Computed values

In5Ga2P4As3 in No. 160, +3% biaxial strain parallel to (11-20) | PET-OMat-S (machine-learned potential) | volume per atom: 27 Å^3/atom
Co2PdPtNi2 in No. 156, +0.8% axial strain in the [0001] direction | SevenNet-0 (machine-learned potential) | volume per atom: 13 Å^3/atom
HfTiZr2O8 in No. 111 | DFT-LDA | volume per atom: 10 Å^3/atom
rubidium graphite (RbC8) in No. 191 | PET-MAD-S 1.6 (machine-learned potential) | volume per atom: 13 Å^3/atom
Ge3S2Se in No. 164 | PET-OMat-S (machine-learned potential) | volume per atom: 21 Å^3/atom
BiSc2AlO6 in No. 146 | PET-OMat-S (machine-learned potential) | volume per atom: 12 Å^3/atom
V2Te3 in No. 148 | MACE-MPA-0 (machine-learned potential) | volume per atom: 25 Å^3/atom
TiCu in No. 38, -3% axial strain in the [100] direction | r2SCAN meta-GGA | volume per atom: 14 Å^3/atom [experiment: unstrained TiCu (P4/mmm): volume = 14.08 Å³/atom (diffraction)]
Ca2AlSb in Amm2 | DFT-LDA | volume per atom: 27 Å^3/atom
Au7Ag in No. 47, -0.75% axial strain in the [001] direction | PET-MAD-S 1.6 (machine-learned potential) | volume per atom: 18 Å^3/atom
Co3Cu in No. 123 | EAM (force field) | volume per atom: 11 Å^3/atom
PtNiCu6 in No. 123, +1.5% biaxial strain parallel to (001) | DFT (PBE) | volume per atom: 12 Å^3/atom
AuAlTi2O6 in No. 25, at 5 GPa | MACE-MPA-0 (machine-learned potential) | volume per atom: 12 Å^3/atom
hexagonal close-packed ruthenium metal, -3% biaxial strain parallel to (10-10) | PET-OMAD-S (machine-learned potential) | volume per atom: 13 Å^3/atom [experiment: unstrained Ru (P63/mmc): volume = 13.57 Å³/atom (diffraction)]
Tl2SrPbI6 in No. 12 | DFT (PBEsol) | volume per atom: 40 Å^3/atom
HfZrGe2O8 in No. 82, +2% biaxial strain parallel to (001) | DFT (PBE) | volume per atom: 11 Å^3/atom
PbSrNb2O6 in No. 123, -1.2% biaxial strain parallel to (001) | r2SCAN meta-GGA | volume per atom: 13 Å^3/atom
MnNi2O3 in No. 71 | PBE+U | volume per atom: 10 Å^3/atom
CdZn3S4 in No. 156 | DFT-LDA | volume per atom: 20 Å^3/atom
WTiS4 in Imma, at 5 GPa | PET-MAD-S 1.6 (machine-learned potential) | volume per atom: 17 Å^3/atom
zavaritskite (bismuth oxide fluoride) in No. 129 | DFT (PBEsol) | volume per atom: 14 Å^3/atom [experiment: volume = 14.66 Å³/atom (diffraction)]
Ga3AlO6 in No. 8, -1% biaxial strain parallel to (010) | GFN1-xTB (tight binding) | volume per atom: 11 Å^3/atom
LiLaMo2O8 in No. 82 | DFT (PBEsol) | volume per atom: 13 Å^3/atom
In2PAs in P3m1 | DFT (PBEsol) | volume per atom: 27 Å^3/atom
K2GeAs2 in Ibam | DFT (PBEsol) | volume per atom: 30 Å^3/atom [experiment: volume = 30.58 Å³/atom (diffraction)]
HfSnO4 in P-4m2 | DFT (PBE) | volume per atom: 12 Å^3/atom
NiSb3 in No. 204 | DFT (PBE) | volume per atom: 25 Å^3/atom
HgZn4S3Se2 in No. 8 | WC | volume per atom: 22 Å^3/atom
MgCo6Ge6 in No. 191, +0.5% biaxial strain parallel to (10-10) | SevenNet-l3i5 (machine-learned potential) | volume per atom: 13 Å^3/atom [experiment: unstrained MgCo6Ge6 (P6/mmm): volume = 13.27 Å³/atom (diffraction)]
Ta3NbC4 in No. 12, +3% biaxial strain parallel to (001) | DFT-LDA | volume per atom: 11 Å^3/atom
SnGe2Se3 in Cm | DFT (PBEsol) | volume per atom: 23 Å^3/atom
zinc-blende InAs in F-43m | PET-MAD-S 1.6 (machine-learned potential) | volume per atom: 28 Å^3/atom [experiment: volume = 27.79 Å³/atom (diffraction)]